DFT results

The (0001) surface of Ir3Al4 [R-3m] (13.5 Å film) was studied in LDA, where its E_vac − E_F equals 4.67 eV.
Within PBEsol, the (010) surface of orthorhombic Au₂ZnAl₂ [Pmmn] (thickness t = 8.7 Å) is found to have a surface formation energy of 1.13 J m⁻².
Ge substituting for Al (14-fold site) in IrCuAl2 [Cmme] (1 in 24) was studied in r2SCAN, where its energy of substitution equals 2.09 eV.
Within HSE06, the (001) surface of wolframite-type FeWO₄ (thickness t = 4.9 Å) is found to have a magnetic moment per atom of 0.67 Bohr magnetons per atom.
Within r2SCAN, orthorhombic Ti₂Ni₃Si₄ [Cmce] is found to have a mean density of states in a window of roughly ±0.4 eV centred on E_F of 0.439 states/eV per atom.
Within HSE06, a neutral O interstitial defect in hexagonal SrMg₆Au₄ [P-6m2] (relative to the pure elements, supercell of 33 atoms) (remark: doubtful: it includes the strain energy of another functional's geometry) is found to have an E_form of -3.02 eV.
Within HSE06, the (10-10) surface of hexagonal TaZn₃ [P6₃/mmc] (thickness t = 11.9 Å) (remark: doubtful: it includes the strain energy of another functional's geometry) is found to have a surface formation energy of 1.94 J m⁻².
The (010) surface of monoclinic W₂Ga₂Al₇ [C2/m] (thickness t = 8.1 Å) was studied in r2SCAN, where its mean density of states in a window of roughly ±0.2 eV centred on E_F equals 0.515 states/eV per atom.
The (100) surface of tetragonal MgF₂ (thickness t = 13.9 Å) was studied in PET-MAD-S 1.6 (machine-learned potential), where its surface formation energy equals 0.88 J m⁻².
Within PET-OMat-S+D3(BJ) (machine-learned potential), a freestanding sheet of hexagonal WSTe [P6₃mc] (1-layer slab) is found to have a cleavage energy E_cl of 0.62 J m⁻².
Sc2Sb2Se3Te3 [Cm] was studied in r²SCAN+rVV10 (remark: doubtful: it includes the strain energy of another functional's geometry), where its formation enthalpy equals -0.86 eV per atom.
Within r2SCAN, the (001) surface of tetragonal Sc₅Sb₄Te [I4/m] (thickness t = 5.8 Å) is found to have a surface formation energy of 0.53 J m⁻².
trigonal SrFe₂O₆ [P-31m] was studied in PBEsol, where its G_VRH equals 46.43 GPa, its E_Hill equals 122.5 GPa, its elastic stiffness c11 equals 213.2 GPa, its elastic stiffness c12 equals 98.00 GPa, its elastic stiffness c13 equals 72.70 GPa and its elastic stiffness c33 equals 138.1 GPa.
Within PBEsol, a (110)-cut slab of VO₂ (ca. 13 Å thick, outermost oxygen exchanged for selenium) is found to have an E_vac − E_F of 5.13 eV.
Within CAM-B3LYP, hexagonal ordered W₀.₇₅Mo₀.₂₅S₂ [P-6m2] is found to have a calculated widest band gap in the vicinity of the Fermi level of 4.189 eV and a calculated E_LUMO − E_HOMO of 4.189 eV. Experiment gives W0.75Mo0.25S2 (alloy, P63/mmc) an optical gap of 1.9 eV (1 layer, reflectance contrast at room temperature).
tetragonal BaYBi [I4/mmm] was studied in PET-OMAD-S (machine-learned potential), where its elastic stiffness c44 equals 11.55 GPa, its VRH Poisson's ratio equals 0.265, its longitudinal wave velocity of the polycrystalline aggregate equals 2.860 km s⁻¹, its aggregate shear-wave velocity V_S equals 1.618 km s⁻¹ and its Debye temperature Θ_D from the average sound velocity equals 161.9 K.